Ir2OsO6 (space group Pnnm) by r²SCAN → volume 11 Å³ per atom
Tl3Ba3HfIrTa4O18 (space group P-3m1, #164) by r²SCAN → volume 14 Å³ per atom
CrAgAl2 (space group P4mm, #99) by r²SCAN → volume 15 Å³ per atom
Cu2SnTaTe5 (space group P-1, #2) by r2SCAN+rVV10 → volume 29 Å³ per atom
Mg4SnB2 (space group R3m, #160) by r²SCAN → volume 17 Å³ per atom
TmSc3O6 (space group R3, #146) by r²SCAN → volume 12 Å³ per atom
ZrTaV2Se6 (space group P21) by r2SCAN+rVV10 → volume 21 Å³ per atom
Y2ScZrO5N (space group P1, #1) by r²SCAN → volume 13 Å³ per atom
TaO2 (space group P21/c, #14) by r2SCAN+rVV10 → volume 12 Å³ per atom; vs experiment: TaO2 (I41/a): volume = 11.31 Å³/atom (diffraction)
NiMnO3 (space group Pnnm, #58) by r2SCAN+U → volume 10 Å³ per atom
NbMoO4 (space group Cmmm, #65) by r2SCAN+U → volume 12 Å³ per atom
AuBe12 (space group I4/mmm, #139) by r²SCAN → volume 9 Å³ per atom